## orthorhombic Cu2HgSiS2Se2 in Fmm2
DFT (LDA) results
calculated smallest direct gap: 0.410 eV

## Zr6N6TeS2 in P-31m
HSEsol results
calculated smallest direct gap: 1.040 eV

## monoclinic Cd6SSe2Te3 in Pm
HSE06@PBE results
calculated smallest direct gap: 1.176 eV

## monoclinic C13H9BrN2O2Te in P21/c
optB86b-vdW results
calculated smallest direct gap: 1.326 eV

## orthorhombic C5H10CdN4O4S2 in P212121, under 4 GPa
DSH results
calculated smallest direct gap: 6.750 eV

## Cs2SnF2Br2Cl2 in Fmmm, on the lattice of Cs2GeF2Br2Cl2
hybrid DFT (HSE06) results
calculated smallest direct gap: 4.176 eV

## CdI3 in C2, +1.6% biaxial strain in the (100) plane
r2SCAN+rVV10 results
calculated smallest direct gap: 2.265 eV

## monoclinic BaZrGeO5 in C2/c
DFT (LDA) results
calculated smallest direct gap: 3.483 eV

## monoclinic Sc2GeO5 in C2/c, uniaxially strained by -1% along [010]
hybrid DFT (HSE06) results
calculated smallest direct gap: 6.231 eV

## tetragonal SrCaTe4 in P4/nbm, ε = +1.6% along [110], all other strain components zero
HSEsol results
calculated smallest direct gap: 1.685 eV

## monoclinic Na2CdSiSe3Te in Cm, under 0.5 GPa
hybrid DFT (HSE06) results
calculated smallest direct gap: 2.311 eV

## tetragonal boron nitride (BN) in P42/mnm
hybrid DFT (HSE06) results
calculated smallest direct gap: 7.330 eV
hole mass (harmonic mean over directions): 0.648 m_e
expt.: BN (hexagonal (layered), P63/mmc): smallest direct gap 6.42 eV (film, 300 K, photocurrent excitation spectroscopy)

## Cs2SiS3 in C2/m, +3% uniaxial strain along [100]
hybrid DFT (HSE06) results
calculated smallest direct gap: 4.084 eV
energy relative to the unstrained cell: 1.929 meV/atom
uniaxial stress, positive in tension: 0.607 GPa

## monoclinic Cu2HfS2Se in C2/m
rev-vdW-DF2 results
calculated smallest direct gap: 0.831 eV

## monoclinic Cs2PbZn2S4 in C2/m
hybrid DFT (HSE06) results
calculated smallest direct gap: 2.644 eV
hole mass (harmonic mean over directions): 1.102 m_e
median energy of the optical transitions: 6.229 eV

## KCNS in Pbcm
HSE06@PBE results
calculated smallest direct gap: 5.226 eV